crystal  space group  case  observed  functional  remark  result
c-boron phosphide  -  +3% (001) biaxial strain  unstrained BP (zinc blende, F-43m): highest zone-centre phonon 794 cm⁻¹ (300 K, Raman scattering)  LDA  without LO-TO splitting  top optical phonon 793 cm⁻¹
aluminum niobate  Pnc2  -2.25% (100) biaxial strain  -  GW (G0W0@PBE)  -  computed smallest direct gap 5.062 eV
GeSi7  P-4m2  -3% biaxial strain in the (001) plane  -  PET-MAD-S 1.6 (machine-learned potential)  -  volume 20 Å³ per atom
β-sodium disulfide  -  -3% (11-20) biaxial strain  -  GW (G0W0@PBEsol)  -  computed smallest direct gap 2.858 eV
KSbCrO3  Imm2  -  -  HSE06  -  net moment 0.6 μB per atom
zinc blende cadmium selenide  F-43m  under 2 GPa  CdSe (zincblende, F-43m) at ambient pressure: zone-centre TO phonon 169 cm⁻¹ (300 K)  GGA-PBE  without LO-TO splitting  top optical phonon 167 cm⁻¹
Y2O3  P6/mmm  started as P-62m  Y2O3 (Ia-3): band gap 5.7 eV  GGA-PBEsol  -  computed smallest direct gap 2.129 eV
CdF$_6$Li$_2$Zn  R3  -  -  GGA-PBEsol  -  lattice constant a 5.229 Å; lattice constant c 14.07 Å; density 4.569 g/cm³; mean distance to the nearest neighbour 1.974 Å; shortest distance from Zn to its first shell of neighbours 2.009 Å; longest distance from Zn to its first shell of neighbours 2.085 Å